DFT results

## monoclinic Nb₄Ru₅Cu [C2/m]
HSE06 hybrid DFT results
volume: 15.1 Å³ per atom

## orthorhombic CO₂ (carbon dioxide) [Pnma]
rev-vdW-DF2 results
volume: 14.3 Å³ per atom
experimental value: CO2 (Pa-3): volume = 14.82 Å³/atom (150 K, diffraction)

## cubic AuSnSb [P4̄3m]
PET-MAD-S 1.6 (machine-learned potential) results
volume: 26.0 Å³ per atom

## monoclinic Pb₄Zn₂Se₃Te₃ [C2/m], under 1.5 GPa pressure
r2SCAN meta-GGA results
volume: 28.3 Å³ per atom

## tetragonal WRu₃FeSi₅ [P4mm]
DFT (PBEsol) results
volume: 12.2 Å³ per atom

## monoclinic CuBS₂ [P2₁], +0.75% axial strain in the [001] direction
HSE06 hybrid DFT results
volume: 16.3 Å³ per atom

## orthorhombic Ta₂MoO₈ [Cmm2]
PET-MAD-S 1.6 (machine-learned potential) results
volume: 13.8 Å³ per atom

## rhombohedral Ga₄Y₃N₇ [R3m]
HSE06 hybrid DFT results
volume: 11.5 Å³ per atom

## CS2 [Cmce]
rVV10 results
volume: 24.8 Å³ per atom

## rhombohedral GaAl₃P₃Sb [R3m]
DFT-LDA results
volume: 21.9 Å³ per atom

## L12 PtCo₃
r2SCAN meta-GGA results
volume: 12.2 Å³ per atom

## tetragonal ZrIr₈ [I4/mmm]
MS-PBEl results
volume: 14.6 Å³ per atom